Calculated properties

Compound & Space group & System & Theory & Atomic volume [Å3/atom] & experiment \\
\hline
TiMo2Si6 & C222, orthorhombic & - & r²SCAN & 14 & - \\
L21 TaFe2Al & - & at 8 GPa & LDA & 12 & - \\
ordered LiGaSe0.5Te1.5 & C2, monoclinic & - & PBE0+SOC & 28 & - \\
SbP3S2Se4 & Cm, monoclinic & - & HSE06+D3(BJ) & 21 & - \\
SrSnSe2 & P4/mmm, tetragonal & - & PET-OMAD-S (machine-learned potential) & 28 & - \\
ScIn2Te2S2 & Cm, monoclinic & - & HSE06 & 27 & - \\
B3N2P & Imm2, orthorhombic & - & MACE-MPA-0 (machine-learned potential) & 8 & - \\
Al2S3 & C2/m & - & MACE-MPA-0+D3(BJ) (machine-learned potential) & 22 & - \\
AgInSe2 & C2/m, monoclinic & - & HSE06 & 23 & AgInSe2 (I-42d): volume = 27.00 Å³/atom (diffraction) \\
IrSiS & P21/c & - & r²SCAN & 16 & - \\
Na2S & Pnma & - & MACE-MPA-0+D3(BJ) (machine-learned potential) & 20 & Na2S (Fm-3m): volume = 23.39 Å³/atom (diffraction) \\
WTi2S2Se4 & Cm, monoclinic & - & HSE06+D3(BJ) & 19 & - \\
CdHg3F8 & Pm & - & r²SCAN & 13 & - \\
ordered In0.25Ga0.75As & Pmm2, orthorhombic & -0.5% (010) biaxial strain & HISS & 24 & - \\
Cr4Ru & I4/m, tetragonal & +1% (001) biaxial strain & HSE06 & 12 & - \\
LiAgO & Cmmm & - & HSE06 & 12 & - \\
AgInCl4 & I-4, tetragonal & at 3 GPa & r²SCAN & 25 & - \\
K3RbBeP2 & R3m, rhombohedral & - & PBEsol & 32 & - \\
Hf2AlSi2 & Immm, orthorhombic & - & HSE06 & 17 & - \\
SeO2 & Pmc21 & +1% uniaxial strain along [010] & PET-OMAD-S+D3(BJ) (machine-learned potential) & 14 & unstrained SeO2 (P42/mbc): volume = 14.58 Å³/atom (139 K, diffraction) \\
Ta2CuPdAl2 & C2/m, monoclinic & - & PBEsol & 15 & - \\
ordered NaAgBr1.5I0.5 & P4/mmm, tetragonal & - & HSE06 & 27 & - \\
Cu6AuAl & P-6m2, hexagonal & - & rMS-RPBEl & 13 & - \\
RbKAuAs & Ama2, orthorhombic & - & r²SCAN & 31 & - \\